1. BaAg2SnSe4 (space group I222, #23), (010) facet, 11.1 Å film: PBEsol IP 5.11 eV
2. Nb2AlN3 (space group C2/m, #12), (100) facet, 4.7 Å film: PBEsol vacuum work function 4.21 eV
3. Ge5Si2C (space group P3m1, #156), (11-20) facet, 9.4 Å film: r2SCAN IP 4.96 eV
4. HfZr3N4 (space group Pm-3m, #221): PET-OMat-S (machine-learned potential) heat of formation -1.81 eV atom⁻¹
5. Zn2SSe (space group R3m, #160), (11-20) facet, 7.9 Å film: CHGNet 0.3.0+D3(BJ) (machine-learned potential) specific surface energy 0.55 J m⁻²
6. cubic AlN (space group F-43m, #216), (110) facet, 7.8 Å film: LDA theoretical bandgap 2.28 eV; vs lab value: bulk AlN (zinc blende, F-43m): band gap 5.34 eV (indirect)
7. HfTiSi2 (space group Pmc21), (010) surface, 15.3 Å film: PBEsol specific surface energy 2.63 J m⁻²
8. Ga2SeS (space group R3m), sheet, 3 layers: LDA (remark: doubtful) electron affinity 4.18 eV
9. LiB4Ge (space group Pmmm, #47), neutral Li-on-Ge antisite, 24-atom cell, from the pure elements: AM05 (remark: doubtful: it includes the strain energy of another functional's geometry) E_f -1.36 eV
10. GaInSb2 (space group P3m1), (11-20) surface, 9.1 Å film: SevenNet-l3i5 (machine-learned potential) specific surface energy 0.30 J m⁻²
11. Au2WS4 (space group P-42m), sheet, 2 layers: HSE06@PBE electron affinity 3.93 eV
12. NbWSe2Te2 (space group P-6m2), neutral Nb-on-W antisite, 24-atom cell, from the pure elements: rVV10 E_f -1.40 eV
13. NiO (space group P42/mmc), (101) surface, 7.3 Å film: PBEsol+U IP 6.13 eV; vs lab value: NiO (phase not stated): ionisation energy 5.4 eV (approximate, p-type)
14. CeLaTeI2 (space group R3m, #160), 2D form, 1 layer: PBE+D3(BJ) mean density of states in a window of roughly ±0.2 eV centred on E_F 1.446 states/eV per atom, spin polarisation of the electronic states near the Fermi level 68.27 %, highest spin magnetic moment among all atomic sites 1.066 μ_B
15. Mn2V2O7 (space group C2/m, #12): LDA+U theoretical widest band gap in the vicinity of the Fermi level 0.502 eV, theoretical E_LUMO − E_HOMO 0.502 eV; vs lab value: band gap 1.75 eV (beta, monoclinic thortveitite-like, powder, UV-vis diffuse reflectance)
16. GeSi2 (space group Cm, #8): PBE theoretical widest band gap in the vicinity of the Fermi level 0.523 eV, theoretical E_LUMO − E_HOMO 0.523 eV
17. AgAl3 (space group P4/mmm), Ga substituting for Al (next to 4 Ag and 8 Al), under -1% of biaxial strain in the (001) plane, 1 in 24: PBE mean density of states in a window of roughly ±0.4 eV centred on E_F 0.322 states/eV per atom
18. RuCoNiAl (space group F-43m, #216): PBEsol mean density of states in a window of roughly ±0.2 eV centred on E_F 1.007 states/eV per atom, mean Fermi speed 1.892 10⁵ m/s, spin polarisation of the electronic states near the Fermi level 12.36 %, highest spin magnetic moment among all atomic sites 1.086 μ_B
19. MoAlGe (space group P3_212, #153): LDA (remark: doubtful: it includes the strain energy of another functional's geometry) heat of formation -0.32 eV atom⁻¹
20. Bi2O2S (space group I4/mmm, #139), (100) facet, 7.6 Å film: PBEsol electron affinity 3.34 eV
21. InAlO3 (space group P6_3/mmc, #194), (10-10) facet, 5.6 Å film: r2SCAN electron affinity 4.09 eV
22. Sb2Se2Te (space group R-3m, #166), 2D form, 1 layer: HSE06 electron affinity 4.52 eV
23. CsI (space group Fm-3m, #225): PBEsol heat of formation -1.70 eV atom⁻¹; vs lab value: CsI (Pm-3m): formation enthalpy -337 kJ/mol (298 K)
24. TaNb3Mo2 (space group P-3m1), (11-20) surface, 4.6 Å film: PBE vacuum work function 4.51 eV